Computed values

formula	space group	system	lab value	theory	remark	result
cubic lanthanum aluminate	Pm-3m, cubic	at 2 GPa	-	r2SCAN	doubtful: it includes the strain energy of another functional's geometry	enthalpy relative to the Imma phase 1.330 meV atom⁻¹
PtHfSe4	C2/m, monoclinic	biaxially strained by -2.4% in the (100) plane, cell otherwise fixed	-	LDA	-	density of states within about 0.2 eV of the Fermi energy 0.236 states/eV per atom; E(ε) − E(0) 11.01 meV atom⁻¹; average of the two in-plane principal stresses (tension taken as positive) -3.357 GPa
Li6CdO4	P42/nmc	-	-	HSE06	-	calculated min. direct gap 4.293 eV
WC-type niobium nitride	-	biaxially strained by +1.5% in the (11-20) plane	unstrained NbN (P-6m2): volume = 10.44 Å³/atom (diffraction)	SevenNet-l3i5 (machine-learned potential)	-	average volume per atom 11.3 A^3/atom